DFT results

delafossite silver indium oxide (R-3m), -2% uniaxial strain along [11-20] | rSCAN | average volume per atom 14.6 Å³/atom; vs experiment: unstrained AgInO2 (R-3m): volume = 14.63 Å³/atom (diffraction)
Ga4P3Bi (P-43m) | MACE-MPA-0 (machine-learned potential) | average volume per atom 23.8 Å³/atom
LaOsH6 (R-3m) | r²SCAN | average volume per atom 9.6 Å³/atom
ScIn2Al (P4/mmm) | rVV10 | average volume per atom 21.5 Å³/atom
β-indium(II) selenide, -1% uniaxial strain along [11-20] | HSE06+D3 | average volume per atom 30.1 Å³/atom
NiPt (C2/m) | EAM (force field) | average volume per atom 12.7 Å³/atom
Ti3W (Immm) | EAM (force field) | average volume per atom 17.2 Å³/atom
SnBrI3 (P21), at 4 GPa | HSE06+D3(BJ) (remark: doubtful) | average volume per atom 33.1 Å³/atom